DFT results

Formula & Space group & Case & Theory & Remark & Result & lab value \\
\hline
Sc4GaAlAs6 & P3m1 & - & MACE-MPA-0 (machine-learned potential) & - & enthalpy of formation -0.70 eV per atom & - \\
TaNbVN$_{3}$ & P3m1 & -1.5% uniaxial strain parallel to [0001] & revPBE & - & D(E) averaged from about 0.2 eV below to about 0.2 eV above E$_{F}$ 0.138 states/eV per atom & - \\
Ta$_{2}$ZnSn & Pmmm & - & DFT-PBE & - & longest center-to-vertex distance in the Ta coordination polyhedron 3.005 Å & - \\
VTa2NbC4 & Pmm2 & -2.25% uniaxial strain along [100] & DFT-r2SCAN & doubtful: the average over energy may be far from the value at the Fermi level itself, and can even change the other way & D(E) averaged from about 0.2 eV below to about 0.2 eV above E$_{F}$ 0.391 states/eV per atom & - \\
TiTaRu$_{2}$ & P4/mmm & +4.5% [100]/[001] shear strain & PET-MAD-S 1.6 (machine-learned potential) & - & energy relative to the unstrained structure 8.369 meV atom⁻¹; tangential stress 3.857 GPa & - \\
CsCl-type RuSi & Pm-3m & - & DFT-r2SCAN & - & volume 12.5 A^3/atom & - \\
CaMg$_{2}$Bi$_{2}$ & P$\bar{3}$m1 & +1.5% uniaxial strain parallel to [0001] & DFT-r2SCAN & - & m$_{e}$* 0.07 m_0 & - \\
Sb (antimony) & Fm$\bar{3}$m & - & DFT-PBE & - & volume 27.2 A^3/atom & volume 24.49 Å³/atom (diffraction) \\
ordered HfTe$_{0.5}$Se$_{0.5}$S & - & two-dimensional structure, +1.5% in-plane biaxial strain & HSE06@PBE & - & E$_{vac}$ − E$_{VBM}$ 6.10 eV & - \\
CdHgZnS$_{3}$ & P3m1 & biaxially strained by -1% in the (0001) plane & DFT-PBE & without LO-TO splitting & highest optical phonon frequency at Γ 309 cm⁻¹ & - \\
LiMg$_{2}$ & P$\bar{3}$m1 & - & MEAM (force field) & - & Hill shear modulus 10.81 GPa; modulus of elasticity (Hill average) 28.66 GPa; elastic stiffness constant C$_{11}$ 49.35 GPa; elastic stiffness constant C$_{12}$ 23.72 GPa; elastic stiffness constant C$_{13}$ 12.61 GPa; elastic stiffness constant C$_{33}$ 50.35 GPa & - \\
AlRhCo$_{2}$ & Pmmm & - & DFT-PBEsol & - & calculated energy gap 0.00 eV & - \\
GaSe (gallium selenide) & - & two-dimensional structure & DFT-r2SCAN & - & lowest optical phonon frequency at Γ (imaginary shown as negative) 58.66 cm⁻¹ & - \\
ordered PtNiSi$_{0.5}$Ge$_{1.5}$ & Pm & +3.6% uniaxial strain parallel to [010] & DFT-PBEsol & - & D(E) averaged from about 0.2 eV below to about 0.2 eV above E$_{F}$ 0.333 states/eV per atom; energy relative to the unstrained structure 6.479 meV atom⁻¹; uniaxial stress σ (positive in tension) 4.006 GPa & - \\
TiV$_{4}$Si$_{3}$ & I4/mcm & - & DFT (LDA) & - & calculated energy gap 0.00 eV & - \\
K$_{2}$CuBiCl$_{6}$ & Fm$\bar{3}$m & - & DFT-PBE & - & volume 28.6 A^3/atom & - \\